Calculated properties

At the optPBE-vdW level, LaAgN (P4/nmm) shows a lowest optical-branch frequency at the BZ center (negative for an imaginary mode) of 72.25 cm⁻¹.

According to MACE-MPA-0 (machine-learned potential), Ca2Au4ZnGaIn2 (C222) has a formation energy from the elements of -0.50 eV atom⁻¹.

According to PET-OMat-S (machine-learned potential), FeGa (Pm$\bar{3}$m, No. 221) has an isotropic aggregate V$_P$ of 5.286 km s⁻¹, a polycrystalline shear wave velocity of 2.555 km s⁻¹ and an elastic Debye temperature θ$_D$ of 372.3 K.

According to DFT (PBEsol), CaSnS$_2$ (P4/mmm, No. 123) has an incompressibility of 62 GPa.

According to DFT (LDA), Fe7Ni (Im-3m) has a theoretical band gap of 0.00 eV.

At the PET-OMat-S+D3(BJ) (machine-learned potential) level, Bi$_3$SbSe$_2$Te$_4$ (R3m, No. 160) (+1.5% uniaxial strain along [1-100]) shows an E$_{strained}$ − E$_{unstrained}$ of 0.799 meV per atom and a uniaxial normal stress (compression negative) of 0.564 GPa.

At the DFT (PBEsol) level, PdNi$_2$Ga (P4/mmm, No. 123) shows a formation energy from the elements of -0.34 eV atom⁻¹.

At the DFT (r2SCAN) level, Cd$_7$S$_6$Se (R3m, No. 160) shows a lowest optical-branch frequency at the BZ center (negative for an imaginary mode) of 21.22 cm⁻¹, an average κ$_L$ at 300 K of 8.029 W/(m K), a lattice thermal conductivity perpendicular to the c axis at 300 K of 8.355 W/(m K) and a Tr(κ$_L$)/3 at 300 K with zero isotopic mass variance of 8.297 W/(m K).

At the HSE06+D3 level, NO$_2$ (Im$\bar{3}$, No. 204) (at 4 GPa) (remark: without LO-TO splitting) shows a maximum zone-center phonon frequency (no LO-TO splitting) of 1956 cm⁻¹. As measured, NO2 (Im-3) at ambient pressure has a highest zone-centre phonon of 1724 cm⁻¹ (Raman).

At the MACE-MPA-0 (machine-learned potential) level, LaIrSiN (P4/nmm, No. 129) shows a formation energy from the elements of -1.30 eV atom⁻¹.

According to HSE12s, Sc2CrAuC (P4/mmm) (at 4 GPa) has a theoretical band gap of 0.00 eV.

According to r2SCAN+D3(BJ)-ATM, CdS (R3m, No. 160) (remark: without LO-TO splitting) has a maximum zone-center phonon frequency (no LO-TO splitting) of 299 cm⁻¹. In experiments on CdS (F-43m), the highest zone-centre phonon is 246 cm⁻¹ (film, 4.1 nm, 100 K, in situ resonant Raman).